{"compound": "intermetallic Sr₂Cu₅Ga₄", "space_group": "Fmmm, orthorhombic", "method": "DFT (r2SCAN)", "reflectivity at 450 nm [%]": 53, "reflectivity at 550 nm [%]": 59, "reflectivity at 633 nm [%]": 60, "reflectivity at 650 nm [%]": 61}
{"compound": "strontium lanthanum aluminum oxide SrLaAl₃O₇", "space_group": "Cmm2, orthorhombic", "method": "r²SCAN shifted to the HSE06 gap", "refractive index n along [100] at λ = 589 nm": 1.73, "refractive index along the b axis at 589 nm": 1.76, "c-axis refractive index at 589 nm": 1.74}
{"compound": "C12H13ClN2O4", "space_group": "P21", "method": "hybrid DFT (HSE06)", "calculated min. direct gap [eV]": 4.01, "calculated band-gap energy (incl. SOC) [eV]": 3.87}
{"compound": "thortveitite-type Cd₂As₂O₇", "method": "DFT (r2SCAN)", "C11 [GPa]": 180, "C12 [GPa]": 73.0, "C13 [GPa]": 88.3, "C22 [GPa]": 132, "C23 [GPa]": 96.2, "C33 [GPa]": 145}
{"compound": "intermetallic Ni₅Zn₂Ga", "space_group": "I4/mmm, tetragonal", "method": "DFT (r2SCAN)", "shear modulus μ [GPa]": 67.4, "Young modulus [GPa]": 180, "Poisson ratio": 0.34, "D_calc [g/cm^3]": 9.07, "inverse volume compressibility [GPa]": 186, "universal anisotropy index A^U": 3.7}
{"compound": "thallium tin oxide Tl₈SnO₆", "space_group": "R3̄, rhombohedral", "method": "r²SCAN+rVV10", "atomic volume [Å³ per atom]": 20}
{"compound": "CdCl2-type NiO₂", "method": "r²SCAN+U+rVV10", "atomic volume [Å³ per atom]": 11}
{"compound": "intermetallic Mg₂Pd₄Cu₃", "space_group": "C2/m, monoclinic", "method": "DFT (r2SCAN)", "intraband plasma frequency [eV]": 5.66, "v_F,rms [×10⁵ m/s]": 7.77, "product of resistivity and mean free path [×10⁻¹⁶ Ω m²]": 12.8, "minimum plasma frequency [eV]": 5.07, "ħω_p (max) [eV]": 6.42, "product of resistivity and electron mean free path along the most favourable axis [×10⁻¹⁶ Ω m²]": 10.6}
{"compound": "magnesium palladium indium antimonide Mg₂Pd₄InSb", "space_group": "R3̄m, rhombohedral", "method": "DFT (r2SCAN)", "C11 [GPa]": 187, "C12 [GPa]": 94.3, "C13 [GPa]": 79.2, "C33 [GPa]": 204, "C44 [GPa]": 28.5, "C14 [GPa]": -22.6}
{"compound": "rubidium copper selenide RbCu₃Se₂", "space_group": "P3̄m1, trigonal", "method": "r²SCAN+rVV10", "conduction-band effective mass parallel to the ab plane [mₑ]": 0.33, "m_e*[001] [mₑ]": 1.6}
{"compound": "CsCm2F8", "space_group": "C2/m", "method": "hybrid DFT (HSE06)", "calculated band gap [eV]": 0.0}
{"compound": "titanium antimonide Ti₅Sb₃", "space_group": "Pnma, orthorhombic", "method": "DFT (r2SCAN)", "number of electrons in occupied 3d states per Ti atom": 3.0, "DOS-weighted average of E − E_F over occupied Ti 3d states [eV]": -1.70, "number of electrons in occupied 5s states per Sb atom": 1.5, "DOS-weighted average of E − E_F over occupied Sb 5s states [eV]": -10.50, "number of electrons in occupied 5p states per Sb atom": 3.8, "DOS-weighted average of E − E_F over occupied Sb 5p states [eV]": -3.87}
{"compound": "CaCrO3", "space_group": "Pnma", "expt.": "ordered moment = 1.2 μB (for Cr, at a low temperature, by neutron diffraction, on a powder)", "method": "hybrid DFT (HSE06)", "largest sphere-integrated Cr moment magnitude [μB]": 1.64}
{"compound": "potassium thallium copper chloride KTlCuCl₃", "space_group": "Cmcm, orthorhombic", "method": "r²SCAN+rVV10", "principal EFG component V_zz at the K site [×10²¹ V/m²]": 0.81, "EFG asymmetry parameter η at the K site": 0.38, "modulus of the potassium nuclear quadrupole coupling e²Qq/h [MHz]": 1.18, "highest K NQR frequency [MHz]": 0.604, "principal EFG component V_zz at the Tl site [×10²¹ V/m²]": -3.15, "EFG asymmetry parameter η at the Tl site": 0.50}
{"compound": "Zr6GaBi2", "space_group": "P-62m", "method": "DFT (r2SCAN)", "reflectivity at 450 nm [%]": 45, "reflectivity at 550 nm [%]": 46, "reflectivity at 633 nm [%]": 57, "reflectivity at 650 nm [%]": 57}
{"compound": "barium rhodium ruthenium oxide Ba₂RhRuO₆", "space_group": "C2/m, monoclinic", "method": "r²SCAN shifted to the HSE06 gap", "refractive index in the long-wavelength limit": 2.75, "electronic contribution to the dielectric constant": 7.58, "index of refraction at 589 nm": 3.12, "long-wavelength birefringence": 0.488, "birefringence at a wavelength of 589 nm": 0.165, "direct optical absorption onset E_onset at 1 μm⁻¹ [eV]": 1.55}
{"compound": "Li5MnO4", "space_group": "P-1", "method": "hybrid DFT (HSE06)", "largest sphere-integrated Mn moment magnitude [μB]": 3.31}
{"compound": "La2ZrPd3Ge4", "space_group": "P-4m2", "method": "DFT (r2SCAN)", "C11 [GPa]": 153, "C12 [GPa]": 84.9, "C13 [GPa]": 87.7, "C33 [GPa]": 152, "C44 [GPa]": 44.4, "C66 [GPa]": 34.5}
{"compound": "intermetallic La₄Pt₂Ag₅", "space_group": "P2/m, monoclinic", "method": "DFT (r2SCAN)", "shortest Ag–Ag bond length [Å]": 2.82, "closest Pt–Ag contact distance [Å]": 2.85, "closest La–Pt contact distance [Å]": 2.90}
{"compound": "Tl₄Br₃F₂", "space_group": "C2/m, monoclinic", "method": "r²SCAN+rVV10", "400–700 nm absorption cross section per volume of a sphere in water in the small-particle limit [μm²/μm³]": 6.2, "700–1350 nm absorption cross section per volume of a sphere in water in the small-particle limit [μm²/μm³]": 11}
{"compound": "C₂₀H₃₆NiS₈", "space_group": "P1̄, triclinic", "method": "r²SCAN+rVV10", "avg. Bader vol. (Ni) [Å^3]": 14.8, "avg. Bader vol. (C) [Å^3]": 9.1, "avg. Bader vol. (H) [Å^3]": 7.0, "avg. Bader vol. (S) [Å^3]": 25.1}
{"compound": "La2AgGa10", "space_group": "I4/mmm", "method": "DFT (r2SCAN)", "shear modulus μ [GPa]": 34.2, "Young modulus [GPa]": 89.0, "Poisson ratio": 0.30, "D_calc [g/cm^3]": 6.90, "inverse volume compressibility [GPa]": 75.2, "universal anisotropy index A^U": 1.2}
{"compound": "cesium lithium actinium oxide CsLiAc₂O₄", "space_group": "Cmcm, orthorhombic", "method": "DFT (r2SCAN)", "number of electrons in occupied 2p states per O atom": 4.9, "oxygen 2p band centre (filled states only, valence band top at zero) [eV]": -1.17}
{"compound": "magnesium cadmium tin fluoride MgCdSnF₆", "space_group": "P312, trigonal", "method": "DFT (r2SCAN)", "number of electrons in occupied 2p states per F atom": 5.7, "fluorine 2p band centre (filled states only, valence band top at zero) [eV]": -3.90}
{"compound": "intermetallic La₂Pd₃CuAl₄", "space_group": "P4̄m2, tetragonal", "method": "DFT (r2SCAN)", "D_calc [g/cm^3]": 6.54}
{"compound": "K₅NaO₂Cl₂", "space_group": "Amm2, orthorhombic", "method": "r²SCAN+rVV10", "hole effective mass along a [mₑ]": 1.0, "m*_h,∥c [mₑ]": 3.1}
{"compound": "GdTiGe", "space_group": "P4/nmm", "method": "DFT (r2SCAN)", "closest Ti–Ge contact distance [Å]": 2.73, "closest Gd–Ge contact distance [Å]": 3.01}
{"compound": "Ti₄BN₂", "space_group": "Cmcm, orthorhombic", "method": "DFT (r2SCAN)", "C11 [GPa]": 403, "C12 [GPa]": 158, "C13 [GPa]": 126, "C22 [GPa]": 388, "C23 [GPa]": 151, "C33 [GPa]": 432}
{"compound": "HgSnPo", "space_group": "P4/nmm", "method": "r²SCAN+rVV10", "imaginary part of the interband dielectric function at 3 eV": 18, "imaginary part of the interband dielectric function at 5 eV": 5.1}
{"compound": "AgCuZnSnSe₄", "space_group": "I4̄, tetragonal", "method": "r²SCAN+rVV10", "hole effective mass in the ab plane [mₑ]": 0.69, "m*_h,∥c [mₑ]": 0.54}
{"compound": "Sc₄AuAsTe₂", "space_group": "P2/m, monoclinic", "method": "DFT (r2SCAN)", "absorptive part ε_2 of the interband dielectric function averaged from 800 to 2500 nm": 18}
{"compound": "MnPtGeO₆", "space_group": "P3̄1c, trigonal", "method": "r²SCAN+U", "magnitude of the Mn spin magnetic moment with spin-orbit coupling [μB]": 2.78, "total spin magnetic moment with spin-orbit coupling [μB per formula unit]": 3.01}